Simulation summary

crystal	symmetry	case	theory	result	experiment
CdFO2Sb	P21/m, No. 11	under biaxial strain of +1% in the (100) plane	HSE06+D3(BJ)	lowest zone-center optical phonon frequency (negative if imaginary) -25.47 cm-1	-
SrAg5	F-43m	at 0.5 GPa	HISS	mean atomic volume 21 Å³ per atom	SrAg5 (P6/mmm) at ambient pressure: volume = 21.29 Å³/atom (diffraction)
sodium silver gold fluoride (Na2AgAuF8)	Fmmm, No. 69	-	r2SCAN+D3(BJ)	static dielectric constant ε0 5	-
AsGa3InSb3	P3m1, No. 156	-	DFT-PBEsol	lowest zone-center optical phonon frequency (negative if imaginary) 28.95 cm-1; average lattice thermal conductivity at 300 K 7.359 W/m-K; κ_lat ⊥ c at 300 K 8.380 W/m-K; κL,c(300 K) 5.316 W/m-K; direction-averaged lattice contribution to the thermal conductivity at 300 K with every element isotopically pure 7.433 W/m-K	-